compound; space group; case; method; remark; result; experimental value
ordered Ge0.7Si0.3; R3m; -; GGA-PBEsol; -; lowest q = 0 optical phonon frequency ν_opt (minus sign if imaginary) 46.97 cm⁻¹; -
GaAlO3 (gallium aluminum oxide); R3m; -3% axial strain in the [1-100] direction; GW (G0W0 from PBEsol); -; calculated minimum direct energy gap 4.024 eV; GaAlO3 (alloy, R-3c): band gap = 6.45 eV (film, XPS energy-loss onset)
ordered ZnS0.5Se0.5; P3m1; -; PET-OMAD-S (machine-learned potential); -; volume 21 Å³ per atom; -
zirconia (ZrO2); P4_2/nmc; +2% axial strain in the [100] direction; GGA-PBEsol; -; volume 11 Å³ per atom; unstrained ZrO2 (P42/nmc): volume = 11.16 Å³/atom (diffraction)
TbMn8Ge3 (terbium manganese germanide); C2/c; -; GGA-PBE; -; formation enthalpy -0.1 eV per atom; -
ordered Mg0.5Zn0.5O; R-3m; -1.5% axial strain in the [11-20] direction; r²SCAN; without LO-TO splitting; highest Γ-point phonon frequency 641 cm⁻¹; -
anatase-type tin dioxide; I4_1/amd; -; GW (G0W0 from PBEsol); -; calculated band-gap energy 3.1 eV; SnO2 (phase not stated): band gap = 3.6 eV (macroscopic bulk)
MgIr2O4; Fd-3m; -; mBJ; -; calculated minimum direct energy gap 2.512 eV; -
zinc germanium nitride (ZnGeN2); P3m1; +0.8% axial strain in the [11-20] direction; LDA; -; "strain energy Es 0.480 meV/atom; σ_uniaxial (tensile > 0) 1.696 GPa"; -
Y2TaPO8; Cm; -; HSE06+D3(BJ); -; calculated band-gap energy 4.3 eV; -
Fe2AlB2; Cmmm; -; GGA-PBEsol; -; volume 9 Å³ per atom; volume = 9.28 Å³/atom (diffraction)
CuIn intermetallic; Pm-3m; -; GGA-PBE; doubtful: it includes the strain energy of another functional's geometry; relative energy vs. the P3m1 polymorph -41.66 meV/atom; -
NiAgIr2 intermetallic; P4mm; -; SevenNet-0 (machine-learned potential); -; lowest q = 0 optical phonon frequency ν_opt (minus sign if imaginary) 81.69 cm⁻¹; -
ordered Ta0.5Nb0.5Si2; P2; +3.38% [001]/[100] shear strain; optB88-vdW; -; electronic density of states near the Fermi level (within about 0.4 eV) 0.298 states/eV per atom; -
Ba2ZrPbO6; Fm-3m; -3% biaxial strain in the (001) plane, other dimensions held; GGA-PBE; -; "strain energy Es 30.77 meV/atom; average in-plane stress (σxx + σyy)/2 (tensile > 0) -11.23 GPa"; -
anatase hafnium oxide; -; -; HSE06@PBE; -; calculated band-gap energy 6.3 eV; HfO2 (phase not stated): band gap = 5.6 eV (approximate, gate dielectric)
AgCuBr2 (silver copper bromide); R-3m; -; GFN1-xTB (tight binding); without LO-TO splitting; highest Γ-point phonon frequency 154 cm⁻¹; -
GaSbTe3; -; sheet; PET-MAD-S 1.6 (machine-learned potential); -; formation enthalpy -0.2 eV per atom; -
Hf2Ni3Si4 (hafnium nickel silicide); Cmce; biaxially strained by +3% in the (001) plane; GGA-PBEsol; -; "electronic density of states near the Fermi level (within about 0.4 eV) 0.419 states/eV per atom; strain energy Es 23.88 meV/atom; average in-plane stress (σxx + σyy)/2 (tensile > 0) 9.181 GPa"; -
Mg2Hg4Se3Te3; P3m1; -; GGA-PBE; -; formation enthalpy -0.5 eV per atom; -
Th2S3-type Ti2O3; Pnma; +2% biaxial strain in the (001) plane; SevenNet-0 (machine-learned potential); -; "strain energy Es 6.794 meV/atom; average in-plane stress (σxx + σyy)/2 (tensile > 0) 5.708 GPa"; -
ordered AlP0.5As0.5; R3m; -; PBE+D3; -; directionally averaged hole effective mass (harmonic mean) 0.286 m_e; -
Ta6MnCoC8 (tantalum manganese cobalt carbide); C2/m; biaxially strained by -1% in the (100) plane; MACE-MPA-0 (machine-learned potential); -; volume 10 Å³ per atom; -
niobium arsenide (NbAs); I4_1md; biaxially strained by +2% in the (001) plane; GGA-PBE; -; "strain energy Es 13.03 meV/atom; average in-plane stress (σxx + σyy)/2 (tensile > 0) 5.557 GPa"; -